Calculated properties

Cs2TiCl3Br3 (R3m) (at 1.5 GPa) was studied in GGA-PBE, where its atomic volume equals 30.0 Å³ per atom.
tetragonal MoO$_{2}$ was studied in CHGNet 0.3.0 (machine-learned potential), where its atomic volume equals 12.2 Å³ per atom. In experiments on it, the volume is 11.02 Å³/atom (diffraction).
In2AlGaN4 (Pm) was studied in SevenNet-l3i5 (machine-learned potential), where its atomic volume equals 13.5 Å³ per atom.
KCuIn (F$\bar{4}$3m) was studied in GGA-PBE, where its atomic volume equals 30.2 Å³ per atom.
Within r2SCAN meta-GGA, Ba4Y2ScGaSe10 (Cm) is found to have an atomic volume of 29.6 Å³ per atom.
Within MACE-MPA-0 (machine-learned potential), Ga$_{5}$N$_{2}$P$_{2}$As (Cm) is found to have an atomic volume of 17.4 Å³ per atom.
Fe2Co5Pt3 (P3m1) was studied in GGA-PBEsol, where its atomic volume equals 12.3 Å³ per atom.
Within PET-OMat-S (machine-learned potential), SrZrAu$_{2}$Ga$_{2}$ (Imm2) (at 0.5 GPa) is found to have an atomic volume of 21.7 Å³ per atom.
beta-Sn (ε$_{biax}$ = +1% in the (001) plane) was studied in PET-MAD-S 1.6 (machine-learned potential), where its atomic volume equals 28.0 Å³ per atom. As measured, unstrained Sn (I41/amd) has a volume of 27.05 Å³/atom (diffraction).
cubic Sr$_{2}$Si (Fm$\bar{3}$m) was studied in r2SCAN meta-GGA, where its atomic volume equals 37.0 Å³ per atom. When Sr2Si (Pnma) is measured, the volume is 33.35 Å³/atom (diffraction).
Within PET-OMat-S (machine-learned potential), h-TiAl$_{2}$ (uniaxial strain ε = -2.4% along [100]) is found to have an atomic volume of 15.8 Å³ per atom. In experiments on unstrained TiAl2 (Cmmm), the volume is 16.09 Å³/atom (diffraction).
Within GGA-PBE, NaCl-type CdS is found to have an atomic volume of 20.8 Å³ per atom. Experimentally, CdS (F-43m) has a volume of 24.81 Å³/atom (diffraction).
HgMgSnSe$_{2}$S$_{2}$ (C2) was studied in PET-OMAD-S (machine-learned potential), where its atomic volume equals 26.6 Å³ per atom.
Within GFN1-xTB (tight binding), WSi$_{3}$C$_{4}$ (P3m1) is found to have an atomic volume of 11.9 Å³ per atom.
Within GGA-PBEsol, InScN2 (P3m1) is found to have an atomic volume of 14.8 Å³ per atom.
Within PET-OMat-S (machine-learned potential), NaTlO$_{2}$ (R$\bar{3}$m) is found to have an atomic volume of 14.1 Å³ per atom.
Within GGA-PBE, SrTiO$_{3}$ (P4mm) (ε$_{biax}$ = +1.6% in the (001) plane) (remark: doubtful: the cell's symmetry or starting geometry may have kept it from a lower structure) is found to have an atomic volume of 12.5 Å³ per atom. Experiment gives unstrained SrTiO3 (Pm-3m) a volume of 11.91 Å³/atom (diffraction).
Ge$_{4}$Sn (I$\bar{4}$m2) was studied in PET-MAD-S 1.6 (machine-learned potential), where its atomic volume equals 25.4 Å³ per atom.
Within r2SCAN meta-GGA, Mg$_{2}$CdCaSe$_{4}$ (Cm) (ε$_{biax}$ = +2% in the (001) plane) is found to have an atomic volume of 29.4 Å³ per atom.
Within PBE+D3(BJ), Sn$_{2}$Ti$_{2}$S$_{7}$Se (P3m1) is found to have an atomic volume of 20.8 Å³ per atom.
TiNiZn$_{2}$ (Fm$\bar{3}$m) was studied in MACE-MPA-0 (machine-learned potential), where its atomic volume equals 13.5 Å³ per atom.
Pb$_{2}$TiSnO$_{6}$ (Fm$\bar{3}$m) (uniaxial strain ε = +2% along [001]) was studied in GGA-PBE, where its atomic volume equals 13.4 Å³ per atom.
Within GFN1-xTB (tight binding), NbWMo$_{2}$S$_{8}$ (P3m1) is found to have an atomic volume of 17.2 Å³ per atom.
NiAs-type PdSb (ε$_{biax}$ = +1.5% in the (10$\bar{1}$0) plane) was studied in MACE-MPA-0 (machine-learned potential), where its atomic volume equals 21.4 Å³ per atom. In the lab, unstrained PdSb (P63/mmc) shows a volume of 20.10 Å³/atom (diffraction).